According to hybrid DFT (HSE06), silver orthothiophosphate (#31) has a calculated widest DOS gap near the Fermi level E_F of 2.288 eV and a calculated electronic gap between occupied and empty levels of 2.288 eV. In experiments on Ag3PS4 (Pmn21), the band gap is 2.43 eV (powder, diffuse reflectance).
According to DD-RSH-CAM, neutral Vac(Fe) in Fe2ZrO5 (#63) (48-atom cell) (remark: doubtful) has a calculated widest DOS gap near the Fermi level E_F of 2.492 eV.
According to hybrid DFT (HSE06), Mo substituting for Ta in KNaLaTaO5 (P4/nmm) (1 in 4) has a calculated widest DOS gap near the Fermi level E_F of 2.462 eV, a calculated electronic gap between occupied and empty levels of 2.456 eV and a cell spin magnetic moment of 1 Bohr magnetons.
At the hybrid DFT (HSE06) level, Ga substituting for Mg (site 1 of 2) in Mg3Pb5S8 (Amm2) (1 in 6) shows a calculated widest DOS gap near the Fermi level E_F of 0.849 eV and a calculated electronic gap between occupied and empty levels of 0.000 eV.
According to TASK, Mg2CdHgTe4 (P3m1) has a calculated widest DOS gap near the Fermi level E_F of 1.341 eV and a calculated electronic gap between occupied and empty levels of 1.341 eV.
According to GW (G0W0 from r2SCAN), W(Ge) (site 1 of 2) in germanium-III (1 in 48) has a calculated widest DOS gap near the Fermi level E_F of 0.451 eV and a calculated electronic gap between occupied and empty levels of 0.451 eV.
According to DD-RSH-CAM, YTlSeTe (P-6m2) has a calculated widest DOS gap near the Fermi level E_F of 1.607 eV and a calculated electronic gap between occupied and empty levels of 1.607 eV.
At the DFT (LDA) level, a neutral Ag vacancy in K4Ag2SbBi (Amm2) (32-atom cell) shows a calculated widest DOS gap near the Fermi level E_F of 0.486 eV and a calculated electronic gap between occupied and empty levels of 0.000 eV.
At the r2SCANh level, Cd(Zn) (site 4 of 4) in HgZn2SeTe2 (#6) (6.25% Cd) (remark: doubtful: the k-mesh, or the interpolation on it, may be too coarse) shows a calculated widest DOS gap near the Fermi level E_F of 1.034 eV and a calculated electronic gap between occupied and empty levels of 1.034 eV.
According to hybrid DFT (HSE06), Se(Te) (next to 4 Ba and 2 Ca) in ordered Ba0.75Ca0.25Te (#13) (12.5% Se) has a calculated widest DOS gap near the Fermi level E_F of 2.327 eV and a calculated electronic gap between occupied and empty levels of 2.327 eV.
At the hybrid DFT (HSE06) level, Cd(Si) (site 3 of 3) in moissanite-6H (carborundum) (1 in 24) (remark: doubtful) shows a calculated widest DOS gap near the Fermi level E_F of 1.167 eV, a cell spin magnetic moment of 0.500 Bohr magnetons and a maximum spin magnetic moment on a single atom of 0.087 Bohr magnetons. Measurements on undoped SiC (α (mainly 6H), P63mc) find a band gap of 2.86 eV (298 K).
According to PBEsol+D3(BJ), Li substituting for Na in NaBH3 (P-1) (1 in 12) has a calculated widest DOS gap near the Fermi level E_F of 4.669 eV and a calculated electronic gap between occupied and empty levels of 4.669 eV.
At the PBE0 level, neutral Vac(Se) (next to 2 Cr, 1 Ga and 1 Zn) in Zn2Cr3GaSe8 (#166) (28-atom cell) (remark: not the ground state; doubtful: the moment doesn't fit the electron count, so bands are partly filled on this k-mesh) shows a calculated widest DOS gap near the Fermi level E_F of 0.215 eV, a calculated electronic gap between occupied and empty levels of 0.000 eV, a cell spin magnetic moment of 19.75 Bohr magnetons and a maximum spin magnetic moment on a single atom of 3.574 Bohr magnetons.
At the DFT (r2SCAN) level, S substituting for O (site 2 of 3) in BaWO4 (P21/m) (1 in 16) shows a calculated widest DOS gap near the Fermi level E_F of 2.818 eV and a calculated electronic gap between occupied and empty levels of 2.818 eV.
According to HISS, Ca4NBiSe (#63) has a calculated widest DOS gap near the Fermi level E_F of 1.862 eV and a calculated electronic gap between occupied and empty levels of 1.862 eV.
At the hybrid DFT (HSE06) level, F(O) in SrHOBr (#186) (1 in 8) shows a calculated widest DOS gap near the Fermi level E_F of 5.221 eV and a calculated electronic gap between occupied and empty levels of 0.000 eV.
At the HSE06+D3(BJ) level, a neutral Zr-on-Hf antisite (next to 6 Se) in Hf2Zr2S3Se5 (P1) (24-atom cell) shows a calculated widest DOS gap near the Fermi level E_F of 0.949 eV and a calculated electronic gap between occupied and empty levels of 0.949 eV.
According to r2SCAN+rVV10, Sb substituting for Ge (site 1 of 2) in Zn3Ga2Ge3N8 (P-4) (16.7% Sb) has a calculated widest DOS gap near the Fermi level E_F of 1.352 eV and a calculated electronic gap between occupied and empty levels of 0.000 eV.
At the LDA+U level, RaFeTeO6 (#149) (remark: doubtful) shows a calculated widest DOS gap near the Fermi level E_F of 0.975 eV.
According to DFT-PBEsol, a neutral Hg-on-Ag antisite (site 1 of 2) in Ag2HgI4 (I-4) (35-atom cell) has a calculated widest DOS gap near the Fermi level E_F of 0.787 eV and a calculated electronic gap between occupied and empty levels of 0.000 eV. As measured, Ag2HgI4 (I-4) has a band gap of 2.45 eV (nanostructure, diffuse reflectance).
According to DFT-PBEsol, Zn4P6N12O (#217) has a calculated widest DOS gap near the Fermi level E_F of 3.072 eV and a calculated electronic gap between occupied and empty levels of 3.072 eV.
According to DFT (LDA), a 2D sheet of Ta2W2MoS10 has a calculated widest DOS gap near the Fermi level E_F of 1.245 eV and a calculated electronic gap between occupied and empty levels of 0.178 eV.
At the DFT-PBEsol level, Br substituting for O (site 1 of 4) in SrAl4O7 (C2/c) (1 in 28) shows a calculated widest DOS gap near the Fermi level E_F of 2.994 eV and a calculated electronic gap between occupied and empty levels of 0.000 eV. In the lab, SrAl4O7 (C2/c) shows an optical gap of 5.11 eV (powder, doped with 15% Dy3+, combustion synthesis, UV absorption).
According to DFT (r2SCAN), Cu2CdO4 (#88) has a calculated widest DOS gap near the Fermi level E_F of 0.598 eV and a calculated electronic gap between occupied and empty levels of 0.598 eV.